DFT results

Task: estimate the r2SCAN result for NaCoTiO4 in P-6.
Answer: V/N 10 Å3/atom

Task: estimate the r²SCAN+rVV10 result for Rb2Ag2SiTe4 in Ibam.
Answer: V/N 33 Å3/atom

Q: What does r2SCAN give for monoclinic NaPr2OsO6 in P21/c, No. 14?
A: The V/N is 13 Å3/atom.
Measurements on NaPr2OsO6 (P21/c) find a volume of 13.06 Å³/atom (294 K, diffraction).

Q: What does HSE06 give for pyrochlore KTaO3?
A: The V/N is 15 Å3/atom.
In experiments on KTaO3 (Pm-3m), the volume is 12.69 Å³/atom (298 K, diffraction).

Task: estimate the r2SCAN result for orthorhombic Li2(ClO2)(ClO4) in Pmn21, No. 31.
Answer: V/N 13 Å3/atom

Task: estimate the r2SCAN result for orthorhombic Li4CdN2 in Immm, No. 71.
Answer: V/N 14 Å3/atom

Task: estimate the r²SCAN+U result for LiVO2 in Cm (no spin).
Answer: V/N 8 Å3/atom

Q: What does r²SCAN+U give for NaCoO2 in Pna21?
A: The V/N is 13 Å3/atom.